Crystal, Symmetry, expt., Method, Remark, Co spin moment [μB]
CdCl2-type CoCl2, R-3m, "ordered moment = 3.1 μB (rhombohedral, for Co, neutron diffraction)", HSE06+D3, D3 may have made this false, 2.68
trirutile CoSb2O6, -, "ordered moment = 3.3 μB (for Co, give or take 0.2, extrapolated to 0 K, by neutron diffraction)", vdW-DF2, -, 2.49
rock-salt CoO, Fm-3m, "ordered moment = 3.8 μB (rock salt, for Co)", MS2, -, 2.37
columbite CoNb2O6, -, -, PBE+D3, D3 may have made this false, 2.44
stannite-type Cu2CoSnS4, -, -, rVV10, -, 1.94